Simulation summary

| compound | symmetry | case | method | remark | result | experimental value |
|---|---|---|---|---|---|---|
| BiVS4 | P2/m | +3% biaxial strain in the (100) plane, other dimensions held | LDA | - | density of states within about 0.2 eV of the Fermi level 0.406 states/eV per atom | - |
| monoclinic GeN8Si5 | Pm | [010]–[001] shear strain: +2.25% | GFN1-xTB (tight binding) | - | hole mass (harmonic mean over directions) 1.836 m_e; energy relative to the unstrained cell 1.162 meV/atom; shear stress 1.432 GPa | - |
| cubic MnNi6Pt | Fm-3m | [001] axis strained by +2.25%, remaining dimensions unchanged | PBEsol | - | mean distance to the nearest neighbour 2.519 Å; shortest distance from Ni to its first shell of neighbours 2.519 Å; longest distance from Ni to its first shell of neighbours 2.548 Å | - |
| B2 AlRh | Pm-3m | - | LDA | - | mean Fermi velocity 4.810 10⁵ m/s | - |
| rhombohedral HfO4Si | R-3m | biaxial ε∥ = +1.5%, (0001) plane | PET-MAD-S 1.6 (machine-learned potential) | - | energy relative to the unstrained cell 4.307 meV/atom; mean in-plane stress, positive in tension 2.039 GPa | - |
| Sc2GaN3 | C2/c | - | LDA | doubtful: it includes the strain energy of another functional's geometry | energy of formation -1.6 eV per atom | - |
| monoclinic HfS8Sn3 | P2/m | biaxial ε∥ = +1%, (001) plane | PBE+D3(BJ) | - | volume 23 Å³ per atom | - |
| TiWAl | Fmm2 | - | PBEsol | - | volume 16 Å³ per atom | - |
| tetragonal AlCu2InTe4 | I-4 | - | PET-OMat-S (machine-learned potential) | - | bulk modulus 46 GPa | - |
| monoclinic C3Si5 | Cm | -2.4% (001) biaxial strain, out-of-plane dimension fixed | PET-OMat-S (machine-learned potential) | - | energy relative to the unstrained cell 16.48 meV/atom; mean in-plane stress, positive in tension -8.865 GPa | - |
| InGaSeTe | R3m | -1% biaxial strain in the (0001) plane | PBE+D3(BJ) | without LO-TO splitting | top optical phonon 249 cm⁻¹ | - |
| brizziite (NaO3Sb) | - | - | PBE | - | lowest optical phonon at the zone centre (negative if imaginary) 147.1 cm⁻¹; mean electronic relative permittivity 3.307; long-wavelength refractive index (mean over directions) 1.818; birefringence (extraordinary less ordinary index) -0.240 | refractive index 1.75 (powder, commercial grade, about 95% pure), size of the birefringence 0.21 (at 589 nm, optically negative, rotary compensator) |
| trigonal BiGeSb3Te7 | P3m1 | - | rVV10 | without LO-TO splitting | top optical phonon 156 cm⁻¹ | - |
| monoclinic AlEuP2Zn | Cm | - | PBEsol | doubtful: it includes the strain energy of another functional's geometry | energy relative to the P21/m order -3.105 meV/atom | - |
| CuAu-I AlAs2Ga | - | -1% uniaxial strain parallel to [001] | LDA | without LO-TO splitting | top optical phonon 374 cm⁻¹ | - |
| T′-phase CuLa2O4 | - | [100]–[001] shear strain: +1.5% | optB88-vdW | - | energy relative to the unstrained cell 0.419 meV/atom; shear stress 0.661 GPa | - |